DFT results

When Ag2GaAlS4 in No. 82 is calculated with MACE-MPA-0 (machine-learned potential), the elastic stiffness c44 is 27.28 GPa, the Hill-averaged Poisson ratio is 0.355, the isotropic aggregate V_P is 4.465 km s⁻¹, the transverse sound velocity v_t of the polycrystalline aggregate is 2.118 km s⁻¹ and the elastic Debye temperature θ_D is 253.2 K.
We ran optB88-vdW on MgCd2Zn2Te5 in R3m and found that its harmonic mean of the directional hole effective masses is 0.205 m0.
When unstrained Sb2Te3 (rhombohedral, R-3m) is measured, the band gap is 0.3 eV. When Sb2Te3 in R-3m (+3% biaxial strain in the (0001) plane, other dimensions held) is calculated with PBE+D3(BJ), the calculated electronic band gap is 0.00 eV.
When ScAl3C3 in No. 187 is calculated with r2SCAN meta-GGA, the heat of formation is 0.15 eV per atom.
We ran DFT (PBEsol) on Cr2VTe4 in No. 12 and found that its unit-cell parameter a is 13.50 Å, its b lattice parameter is 3.896 Å, its c lattice constant is 6.836 Å, its D_calc is 7.066 g/cc, its mean NN distance is 2.685 Å and its cell angle beta (conventional cell) is 119.6 degrees.
When AgAuAl in No. 160 is calculated with SevenNet-l3i5 (machine-learned potential), the elastic stiffness c44 is 21.48 GPa, the Hill-averaged Poisson ratio is 0.417, the isotropic aggregate V_P is 3.454 km s⁻¹, the transverse sound velocity v_t of the polycrystalline aggregate is 1.300 km s⁻¹ and the elastic Debye temperature θ_D is 169.8 K.
We ran HSE06@PBE on Pb2Hg2S3Se in No. 156 (external pressure of 1.5 GPa) (remark: doubtful: the step to a band edge, which was taken from another method's bands, may not hold here) and found that its calculated electronic band gap is 1.07 eV.
We ran DFT (PBEsol) on Li2GeMoO6 in No. 148 (+4.5% shear deformation between [11-20] and [1-100]) and found that its ε_s is 52.0.
In the lab, TlBr (Pm-3m) shows a formation enthalpy of -41.5 kcal/mol (298 K). We ran SCAN on CsCl-type TlBr (remark: doubtful: it includes the strain energy of another functional's geometry) and found that its heat of formation is -1.00 eV per atom.
In the lab, unstrained AlAs (F-43m) shows a band gap of 2.16 eV (approximate). When WZ AlAs (+1.2% (10-10) biaxial strain) is calculated with HSE06@PBE, the calculated electronic band gap is 2.22 eV.
When Tl4C3 in No. 166 is calculated with PET-MAD-S 1.6 (machine-learned potential), the K_0 is 69 GPa.
Experiment gives TiSO5 (Pnma) a volume of 12.95 Å³/atom (298 K, diffraction). We ran r2SCAN meta-GGA on TiSO5 in No. 62 and found that its atomic volume is 13.7 Å3/atom.
When InPbS in No. 166 is calculated with DFT-LDA, the calculated electronic band gap is 0.00 eV.
When PtCuSn2 in No. 164 is calculated with DFT-LDA, the unit-cell parameter a is 4.068 Å, the c lattice constant is 5.194 Å, the D_calc is 11.07 g/cc, the mean NN distance is 2.635 Å, the d_min(Sn–first shell) is 2.672 Å and the distance from Sn to its farthest first-shell neighbor is 2.695 Å.
We ran DFT (PBEsol) on tetragonal PbTiO3 and found that its harmonic mean of the directional hole effective masses is 0.469 m0.
When CrW2CN2 in No. 38 (under uniaxial strain of -0.5% in the [100] direction) is calculated with DFT (PBE), the atomic volume is 9.7 Å3/atom.
We ran DFT (PBEsol) on BaCoPtAs2 in No. 119 (lattice parameters set to BaCoNiAs2 values) (remark: doubtful) and found that its maximum local spin moment is 0.821 μB.
We ran DFT (PBEsol) on RuCoSi4 in No. 166 (external pressure of 4 GPa) and found that its electronic DOS in a window of about ±0.4 eV centered on the Fermi energy is 0.385 states/eV per atom.
We ran HSE06 hybrid DFT on GdScO3 in P3m1 and found that its net spin moment is 1.40 Bohr magnetons per atom.
When HfSi3C2Ge2 in No. 156 is calculated with DFT (PBE), the atomic volume is 15.0 Å3/atom.
Experiment gives LaAlO3 (Pm-3m) at ambient pressure a volume of 11.08 Å³/atom (diffraction). When LaAlO3 in No. 74 (external pressure of 9 GPa) is calculated with SevenNet-l3i5 (machine-learned potential), the atomic volume is 10.7 Å3/atom.
When Sn4S2SeTe in No. 47 is calculated with PET-OMAD-S (machine-learned potential), the atomic volume is 26.3 Å3/atom.
When YInGaN3 in No. 12 (lattice parameters set to YInAlN3 values) is calculated with DFT (PBEsol), the CBM effective mass is 0.13 m0.
We ran HSE06@PBE on ordered MoS0.25Se1.75 in No. 6 ([100] axis strained by +2.4%, remaining dimensions unchanged) and found that its calculated minimum direct band gap is 1.538 eV.